DFT results

GGA-PBE run on tetragonal Hg2SeTe (space group P-4m2, #115), -4.5% strain along the [001] axis, no transverse cell relaxation finished: frequency of the lowest Γ-point optical mode (negative values denote imaginary frequencies) = 11.89 1/cm
GGA-PBEsol run on tetragonal Ba2FeTaO6 (space group P4/mmm, #123) finished: atomic volume = 13.2 Å³/atom
optB88-vdW run on orthorhombic TaWCN (space group Pmm2, #25) finished: calculated band gap = 0.00 eV
GGA-PBE run on orthorhombic MgZnO2 (space group Pmn21, #31), ε_[010] = +1%, uniaxial (remark: doubtful) finished: hole conductivity effective mass (directional harmonic mean) = 0.929 m0
GGA-PBE run on WO2, 2D sheet finished: average in-plane Young's modulus of the sheet = 231.1 N/m
r²SCAN+SOC run on orthorhombic Ti2CSi (space group Pmc21, #26) (remark: doubtful: it includes the strain energy of another functional's geometry) finished: enthalpy of formation = -0.55 eV atom⁻¹
GGA-PBE run on In2PAs (space group P-4m2) (remark: doubtful: the k-mesh, or the interpolation on it, may be too coarse) finished: longitudinal wave speed cL in a polycrystal = 4.136 km s⁻¹, polycrystalline transverse sound velocity = 2.175 km s⁻¹, elastic Debye temperature θD = 238.3 K
LDA run on trigonal WSnTe4 (space group P3m1, #156), under 1.5 GPa pressure (remark: doubtful: the result may have an error that comes from the set-up or the analysis) finished: average DOS within approximately ±0.2 eV of the Fermi level = 0.554 states/eV per atom
r²SCAN run on rhombohedral Ba4VRe2O12 (space group R-3m, #166) finished: total magnetic moment per atom = 0.16 μB per atom
GGA-PBEsol run on AgAlTe2 (space group Pm), +3% uniaxial strain along [100] finished: distance from Te to its farthest first-shell neighbor = 2.855 Å, mean lateral strain ε_lat = -1.168 %
r²SCAN run on orthorhombic Fe2PtCo (space group Pmmm, #47) finished: average DOS within approximately ±0.2 eV of the Fermi level = 0.805 states/eV per atom, mean carrier speed at the Fermi energy = 3.559 10⁵ m/s, spin polarization near EF = -66.95 %, maximum site-projected spin moment = 3.017 Bohr magnetons
EAM (force field) run on trigonal MoCoNi (space group P3m1, #156) (remark: without LO-TO splitting) finished: highest phonon wavenumber at q = 0 (without LO–TO splitting) = 244 1/cm
PET-OMat-S (machine-learned potential) run on cubic LiRh2As (space group Fm-3m, #225), under 6 GPa pressure (remark: without LO-TO splitting) finished: highest phonon wavenumber at q = 0 (without LO–TO splitting) = 447 1/cm
GGA-PBEsol run on trigonal Cd2STe (space group P3m1, #156), ε_[11-20] = -0.5%, uniaxial finished: lattice parameter a = 4.364 Å, length of lattice vector c = 14.28 Å, D_calc = 5.442 g/cm^3, mean nearest-neighbor separation = 2.623 Å, shortest Cd–X distance (X in the first shell) = 2.517 Å, distance from Cd to its farthest first-shell neighbor = 2.825 Å
rigid-ion Morse (force field) run on ideal β-cristobalite SiO2, under 1.5 GPa pressure finished: atomic volume = 16.8 Å³/atom [experimental value: SiO2 (Fd-3m) at ambient pressure: volume 15.04 Å³/atom (diffraction)]
GGA-PBEsol run on tetragonal BaPbTiO4 (space group I4mm, #107) finished: enthalpy of formation = -2.54 eV atom⁻¹
GGA-PBE run on InAl3As4 (space group P-43m), +1.5% uniaxial strain along [001] (remark: without LO-TO splitting) finished: highest phonon wavenumber at q = 0 (without LO–TO splitting) = 352 1/cm
PET-OMat-S (machine-learned potential) run on tetragonal Mn3ZnF8 (space group P-42m, #111) finished: bulk modulus K = 87 GPa
GGA-PBE run on Bi2Te3, 2D sheet finished: VBM depth below vacuum = 5.43 eV
GGA-PBEsol run on WSSe, sheet finished: calculated lowest direct bandgap = 1.832 eV
GGA-PBEsol run on cubic ZnTe (space group F-43m, #216) finished: atomic volume = 27.9 Å³/atom [experimental value: volume 28.22 Å³/atom (diffraction)]
GGA-PBEsol run on Ru3Ni (space group Cmc21), -3% uniaxial strain along [001] finished: average DOS within approximately ±0.2 eV of the Fermi level = 1.060 states/eV per atom
GGA-PBE run on orthorhombic Ni5V2Ge5 (space group Cmcm, #63) finished: atomic volume = 13.5 Å³/atom
GGA-PBE run on monoclinic YSc2InN4 (space group P2/m, #10), ε_[001] = -1%, uniaxial finished: frequency of the lowest Γ-point optical mode (negative values denote imaginary frequencies) = 108.9 1/cm
PBE+SOC run on orthorhombic SnGe9 (space group Imm2, #44) (remark: doubtful: it includes the strain energy of another functional's geometry) finished: enthalpy of formation = 0.03 eV atom⁻¹
GGA-PBEsol run on wurtzite BeTe (space group P63mc, #186), ε_biax = -1.5% in the (0001) plane (remark: without LO-TO splitting) finished: highest phonon wavenumber at q = 0 (without LO–TO splitting) = 519 1/cm [experimental value: BeTe (F-43m): highest zone-centre phonon 461 cm⁻¹ (film, Raman scattering)]
AM05 run on Sb3N5 (space group Cmcm), +1.2% uniaxial strain along [001] (remark: doubtful: the gap is so narrow that the bands may be crossed or inverted) finished: calculated lowest direct bandgap = 0.074 eV
GGA-PBEsol run on tetragonal PtPdGe (space group I-4m2, #119), lattice fixed to that of PtNiGe finished: mean nearest-neighbor separation = 2.448 Å, average Pd-site bond length (8 nearest neighbors) = 2.575 Å
MACE-MPA-0 (machine-learned potential) run on monoclinic SnGeTe2 (space group C2/m, #12), ordered variant in R-3m finished: atomic volume = 29.8 Å³/atom
GGA-PBEsol run on trigonal AuNiSnBi (space group P3m1, #156) finished: average DOS within approximately ±0.2 eV of the Fermi level = 0.468 states/eV per atom, direction-averaged Drude plasma frequency = 6.196 eV, basal-plane Drude plasma energy ħω_p = 6.680 eV, c-axis Drude plasma frequency = 5.091 eV, (ρλ)_avg over directions = 10.89 10⁻¹⁶ Ω m², ab-plane ρ × λ = 9.536 10⁻¹⁶ Ω m²
LDA+SOC run on cubic Laves phase ZrV2, ε_biax = -2.4% in the (001) plane finished: calculated band gap = 0.00 eV [experimental value: unstrained ZrV2 (Fd-3m): band gap 0 eV (a metal, no gap)]
GGA-PBE run on NaCl-type SnTe finished: longitudinal wave speed cL in a polycrystal = 3.542 km s⁻¹, polycrystalline transverse sound velocity = 2.122 km s⁻¹, elastic Debye temperature θD = 218.6 K [experimental value: longitudinal speed of sound 3.005 km/s, transverse speed of sound 1750 m/s (ultrasonic pulse echo), Debye temperature 130 K (calorimetric, thermodynamic Debye temperature)]